First-principles data

We ran vdW-DF-cx on a (0 1 0)-oriented surface of ordered Ge₀.₅Si₀.₅O₂ (P2₁/c, monoclinic) (film thickness 4.3 Å) and found that its E_vac − E_CBM is 5.6 eV.
When a 2D sheet of monoclinic indium monoselenide (1 layer thick) is calculated with r²SCAN+D3(BJ), the E_vac − E_CBM is 3.6 eV. When InSe (layered, R3m) is measured, the electron affinity is 4.45 eV (few layers).
When a (0 1 0)-oriented surface of Si₂GeN₄ (P2₁/m, monoclinic) (film thickness 7.5 Å) is calculated with HSE, the E_vac − E_CBM is 4.6 eV.
When a (101̄0)-oriented surface of ZrSiC₂ (P6₃mc, hexagonal) (film thickness 14.2 Å) is calculated with GGA-PBE, the E_vac − E_CBM is 3.0 eV.
When a 2D sheet of WMo₂S₆ (Cm, monoclinic) (1 layer thick) is calculated with HSE, the E_vac − E_CBM is 4.0 eV.
We ran GGA-PBEsol on the (11-20) surface of LaYO3 (P-3m1) (5.7 Å film) and found that its E_vac − E_CBM is 1.4 eV.
We ran HSE06@PBE on a (110) film of SiO2 (about 12 Å thick) and found that its E_vac − E_CBM is 3.9 eV.
We ran vdW-DF2 on a 2D sheet of ordered W₀.₈Mo₀.₂S₂ (Cm, monoclinic) (1 layer thick) and found that its E_vac − E_CBM is 4.2 eV.
When a (1 1 0)-oriented surface of cubic cadmium sulfide (F4̄3m, cubic) (film thickness 18.7 Å) is calculated with GGA-PBE, the E_vac − E_CBM is 4.7 eV. Experimentally, CdS (P63mc) has an electron affinity of 4.5 eV (n-type).
We ran GGA-PBE on a (0 1 0)-oriented surface of InGa₂As₃ (Imm2, orthorhombic) (film thickness 6.2 Å) and found that its E_vac − E_CBM is 4.7 eV.
When a (112̄0)-oriented surface of In₅N₂As₃ (R3m, rhombohedral) (film thickness 5.9 Å) is calculated with r²SCAN, the E_vac − E_CBM is 4.5 eV.
We ran HSE06@PBE on a (101̄0)-oriented surface of cinnabar-type mercury telluride (film thickness 13.7 Å) and found that its E_vac − E_CBM is 3.9 eV. Measurements on HgTe (F-43m) find an electron affinity of 5.5 eV.